Band gap: calculated and measured

V2Ga5 (P4/mbm): calculated: HSE06 0.00 eV; r2SCAN+rVV10 0.00 eV; r2SCAN 0.00 eV; PBE 0.00 eV; revTPSS 0.00 eV | lab: 0 eV (Mn2Hg5 type, a metal, no gap)
AgIn2 (I4/mcm): calculated: rev-vdW-DF2 0.00 eV | lab: 0 eV (C16, a metal, no gap)
Sr2NiScPO3 (P4/nmm): calculated: r2SCAN 0.00 eV; PBEsol 0.00 eV; HSE06 0.00 eV | lab: 0 eV (a metal, no gap)
ZrPt (P63/mmc): calculated: r2SCAN 0.00 eV; PBE 0.00 eV | lab: 0 eV (Mg type (hexagonal), a metal, no gap)
In5Bi3 (I4/mcm): calculated: PBEsol 0.00 eV; PBE 0.00 eV; r2SCAN+SOC 0.00 eV; r2SCAN 0.00 eV; LDA 0.00 eV | lab: 0 eV (tetragonal, a metal, no gap)
CePdAl (P-62m): calculated: r2SCAN 0.00 eV | lab: 0 eV (a metal, no gap)
SrPd2Bi2 (P4/nmm): calculated: HSE06 0.00 eV; r2SCAN+rVV10 0.00 eV; PBE 0.00 eV; r2SCAN 0.00 eV | lab: 0 eV (CaBe2Ge2 type, a metal, no gap)
U3F12·H2O (Cm): calculated: r2SCAN+U 1.65 eV; HSE06 3.23 eV | lab: 3.8 eV
SrZn2Sb2 (P-3m1): calculated: r2SCAN 0.00 eV; revPBE 0.00 eV; HSE06 0.34 eV; GW (G₀W₀@HSE06) 0.54 eV; LDA 0.00 eV | lab: 0.27 eV (polycrystal, thermal gap from the Seebeck maximum)
PbO2 (P42/mnm): calculated: PBEsol 1.14 eV; rSCAN 1.72 eV; PW91 1.09 eV | lab: 1.7 eV (optical gap, β)
orthorhombic KClO4: calculated: LDA 6.09 eV; PBEsol 5.75 eV; PBE0 8.69 eV; PBE0@PBE 8.40 eV; PBE 5.54 eV | lab: 6.0 eV (approximate value)
UNiAl (P-62m): calculated: r2SCAN 0.00 eV | lab: 0 eV (ZrNiAl type, a metal, no gap)
trigonal Mg3Sb2: calculated: mBJ 0.62 eV; GW (G₀W₀@LDA) 0.45 eV; PBE0 1.18 eV; GW (G₀W₀@PBE) 0.54 eV; r2SCAN 0.60 eV | lab: 0.82 eV (hexagonal); 0.8 eV
LaRh3Si2 (Imma): calculated: r2SCAN+rVV10 0.00 eV; r2SCAN 0.00 eV | lab: 0 eV (a metal, no gap)
1T-TiS2: calculated: PBE0 1.38 eV; r2SCAN 0.22 eV; GW (G₀W₀@HSE06) 0.77 eV; LDA 0.00 eV; GW (G₀W₀@r2SCAN) 0.66 eV | lab: 0.2 eV (approximate, degenerate semiconductor); 0.3 eV (give or take 0.1, an indirect gap, at an unstated temperature, by angle-resolved photoemission, on a nearly stoichiometric sample); 0.7 eV (optical gap, C6, 298 K, Ti1+xS2, x near 0); 0.17 eV (1T)
filled skutterudite LaOs4P12 (Im-3): calculated: SCAN 0.00 eV; PBEsol 0.00 eV; AM05 0.00 eV; r2SCAN 0.00 eV; PBE 0.00 eV | lab: 0 eV (filled skutterudite, a metal, no gap)